GaSb, -1.6% uniaxial strain along [001] by HSE06@PBE → calculated lowest direct bandgap 0.922 eV; vs lab value: unstrained GaSb (F-43m): band gap 0.73 eV (298 K)
ordered WSe1.5S0.5 [Cm], +1.6% biaxial strain in the (001) plane by rev-vdW-DF2 → calculated lowest direct bandgap 1.409 eV
Sb2Te3, two-dimensional crystal, +1.6% uniaxial strain along a shortest lattice vector, other dimensions held by HSE06@PBE → calculated lowest direct bandgap 1.136 eV
CdMgSTe [P3m1], +2% biaxial strain in the (0001) plane by HSE06 → calculated lowest direct bandgap 1.559 eV
AlGa2B2N5 [Imm2], -3.6% biaxial strain in the (001) plane by HSE06@PBE → calculated lowest direct bandgap 4.430 eV
rutile TiO2 [P42/mnm], +1% uniaxial strain along [001] by HSE06 → calculated lowest direct bandgap 3.300 eV; vs lab value: unstrained TiO2 (rutile, P42/mnm): smallest direct gap 3.2 eV
NbVO5 [Cm], -3.6% biaxial strain in the (001) plane by r²SCAN → calculated lowest direct bandgap 2.447 eV
InGaAl2O6 [R3], +1% biaxial strain in the (0001) plane, other dimensions held by PBE+D3(BJ) → calculated lowest direct bandgap 2.731 eV
Ta2Pb4O9 [P-3m1] by PBE0@PBE → calculated lowest direct bandgap 4.422 eV
MoSSe [P-6m2], +1.5% biaxial strain in the (0001) plane, other dimensions held by B3LYP → calculated lowest direct bandgap 1.537 eV
PbZrO3 [Amm2], +2% biaxial strain in the (001) plane by HSE06@PBE → calculated lowest direct bandgap 3.920 eV
ordered Cd0.25Zn0.75O [Pm], +3% biaxial strain in the (001) plane by BLYP → calculated lowest direct bandgap 0.310 eV; vs lab value: Cd0.25Zn0.75O (alloy, P63mc): band gap 2.46 eV (film, near-band-edge luminescence)
In2Se3, two-dimensional crystal by HSE06@PBE → calculated lowest direct bandgap 1.233 eV
Sr2SCl2 [Ibam] by LDA (remark: doubtful: it relaxed to a cell whose proportions differ from the given one's by over 8%) → calculated lowest direct bandgap 2.288 eV
SnHfO4 [Cmmm], +1% uniaxial strain along [100] by HSE06@PBE → calculated lowest direct bandgap 3.840 eV
Mg3CdO4 [Cm] by LDA → calculated lowest direct bandgap 1.389 eV